Computed values

orthorhombic Re3B (No. 63), -1.5% biaxial strain in the (001) plane
functional: DFT-r2SCAN
atomic volume: 12.2 A^3/atom
expt.: unstrained Re3B (Cmcm): volume = 12.21 Å³/atom (diffraction)

Ni4GeSi3 (P21)
functional: SevenNet-l3i5 (machine-learned potential)
atomic volume: 11.9 A^3/atom

tetragonal MgBe3O4 (No. 121)
functional: PBE+D3(BJ)
atomic volume: 7.9 A^3/atom

orthorhombic ordered Mg0.25Zn0.75O (No. 38), -3.6% biaxial strain in the (010) plane
functional: PBE+D3(BJ)
atomic volume: 12.2 A^3/atom